DFT results

Task: estimate the DFT-r2SCAN result for Hf$_{3}$PtAu$_{2}$Zn$_{3}$ (P$\bar{6}$2m, No. 189).
Answer: shear elastic modulus 50.7 GPa, Young's modulus E 137 GPa, Poisson's ratio 0.35, density 13.8 g cm⁻³, B 152 GPa and universal elastic anisotropy (A$_{U}$) 1.7

Q: What does r2SCAN+rVV10 give for C$_{6}$H$_{4}$N$_{2}$S$_{3}$ (Cc, No. 9)?
A: The average atomic basin volume of carbon from Bader analysis is 10.2 Å³, the average atomic basin volume of hydrogen from Bader analysis is 5.8 Å³, the average atomic basin volume of nitrogen from Bader analysis is 15.9 Å³ and the average atomic basin volume of sulfur from Bader analysis is 24.2 Å³.

Task: estimate the DFT-r2SCAN result for sodium trititanate (P2$_{1}$/m, No. 11).
Answer: 44 component of the elastic stiffness tensor in Voigt notation 56.0 GPa, 55 component of the elastic stiffness tensor in Voigt notation 46.6 GPa, 66 component of the elastic stiffness tensor in Voigt notation 36.7 GPa, 15 component of the elastic stiffness tensor in Voigt notation 5.6 GPa, 25 component of the elastic stiffness tensor in Voigt notation 2.2 GPa and 35 component of the elastic stiffness tensor in Voigt notation -19.8 GPa

Task: estimate the DFT-r2SCAN result for CoRh2 (P-3m1).
Answer: density of states at the Fermi energy 1.18 per eV per atom

Task: estimate the DFT-r2SCAN result for Ba$_{3}$Cu$_{2}$O$_{6}$ (I4/mmm, No. 139).
Answer: bulk modulus B 100 GPa

Q: What does r2SCAN+rVV10 give for KHg2SeBr8 (P-1)?
A: The VBM-referenced center of mass of the occupied Br 4p partial DOS is -1.85 eV.

Task: estimate the DFT-HSE06 result for antimony tetroxide (Pnna, No. 52).
Answer: computed smallest direct gap 3.30 eV, computed SOC-corrected band gap 3.29 eV and computed direct band gap with SOC 3.29 eV
Experiment gives SbO2 (Pna21) a band gap of 3.26 eV (powder, UV-vis absorption at room temperature).

Task: estimate the DFT-r2SCAN result for Ca$_{2}$RuRhGe$_{2}$ (P$\bar{4}$m2, No. 115).
Answer: average volume per atom 20.4 Å3/atom

Task: estimate the DFT-HSE06 result for Y(NH$_{3}$)Br$_{3}$ (P$\bar{1}$, No. 2).
Answer: computed smallest direct gap 5.02 eV and computed SOC-corrected band gap 4.93 eV

Task: estimate the r2SCAN+rVV10 result for C15H11BrO2S (P-1).
Answer: 24 component of the elastic stiffness tensor in Voigt notation 0.9 GPa, 25 component of the elastic stiffness tensor in Voigt notation 1.8 GPa, 26 component of the elastic stiffness tensor in Voigt notation 3.9 GPa, 34 component of the elastic stiffness tensor in Voigt notation 7.2 GPa, 35 component of the elastic stiffness tensor in Voigt notation 0.7 GPa and 36 component of the elastic stiffness tensor in Voigt notation 2.1 GPa

Q: What does DFT-r2SCAN give for LaRhSn$_{5}$ (P4/mmm, No. 123)?
A: The average Bader charge of La is 1.37 e, the average Bader charge of Rh is -0.84 e and the average Bader charge of Sn is -0.11 e.

Task: estimate the r2SCAN+U shifted to the HSE06 gap result for nickel metavanadate (C2/m, No. 12).
Answer: energy at which direct absorption first reaches 1 per micrometre 3.71 eV, computed absorption threshold measured from the band-gap energy 0.04 eV, energy at which direct absorption first reaches 10 per micrometre 4.14 eV, direct optical absorption coefficient α at λ = 589 nm 0.00 per μm and theoretical maximum power conversion efficiency of a 0.5 μm thick solar cell from direct absorption 0.5 %